Computed values

[GGA-PBEsol] Cu3Ga6Y2Zn8 in R-3m: K0 = 98 GPa
[r2SCAN+U] CuZnVO4 in R-3: K0 = 106 GPa
[r²SCAN] As2Br2Hg3Zn in Pc: K0 = 11 GPa
[r2SCAN+rVV10] As4B30PSi4 in P-1: K0 = 167 GPa
[r2SCAN+U] TlCoAsO4 in P21: K0 = 39 GPa
[r2SCAN+U] Bi2CoPdO5 in P2/m: K0 = 79 GPa
[r²SCAN] BaSr3Sc2Ga2O10 in Ama2: K0 = 103 GPa
[r2SCAN+D4] Al2BiTe3 in P-3m1: K0 = 24 GPa
[r2SCAN+rVV10] PbSe3 in P21/m: K0 = 20 GPa
[r²SCAN] NiSiTe in Pbca: K0 = 103 GPa
[r2SCAN+rVV10] Mo8BS16Br3 in P-3: K0 = 43 GPa
[r²SCAN] IrLaRu3Sn6Te6 in R-3: K0 = 89 GPa
[r²SCAN] BO3Y in R-3c: K0 = 147 GPa [experiment: BO3Y (monoclinic pseudo-vaterite, C2/c): bulk modulus 164 GPa (high-pressure powder XRD)]
[r²SCAN] CdMgS2 in I-42d: K0 = 60 GPa
[r²SCAN] CF2Y2 in P63mc: K0 = 101 GPa
[r2SCAN+rVV10] sulvanite-type Cu3Se4Ta in P-43m: K0 = 41 GPa